Computed values

Compound, Space group, System, Theory, Theoretical VBM–CBM gap [eV], experiment
GeSe, P3m1, -, sX-LDA, 0.23, "GeSe (orthorhombic, Pnma): band gap = 1.16 eV"
GaCuMg₄, I422, -1.5% (100) biaxial strain, r2SCAN+SOC, 0.00, -
Nb₃Ta₂HfN₆, P6̄m2, -, hybrid DFT (HSE06), 0.00, -
kesterite Cu2CdGeS4, I-4, -, evGW0@PBEsol, 1.25, "Cu2CdGeS4 (orthorhombic wurtzite-like, Pmn21): band gap = 2.05 eV (quoted from earlier experiment)"
ordered Hg₀.₂₅Cd₀.₇₅S, P4̄m2, -, HSE06@PBE, 1.57, -
Mo2IrSi3, P4/mmm, +3% biaxial strain in the (110) plane, HSE03, 0.00, -
2H-SnS₂, P3̄m1, -3% [11̄00] uniaxial strain, rev-vdW-DF2, 1.02, "SnS2 (P-3m1): band gap = 2.28 eV (single crystal, p-type, halogen-free vapor transport, 5% excess sulfur)"
AuLaS₂, P2₁/m, +1.2% [100] uniaxial strain, DFT (r2SCAN), 1.70, -
WTi3C4, Amm2, -, TM, 0.00, -
FePS, P2₁/c, -, DFT (r2SCAN), 0.67, "band gap = 0.25 eV (arsenopyrite type, ceramic, thermal gap, from resistivity above 500 K, resistivity vs temperature)"
Ag₃Pt, Pm3̄m, -, LAK, 0.00, -
MgH₂, Pnma, -, hybrid DFT (HSE06), 2.88, -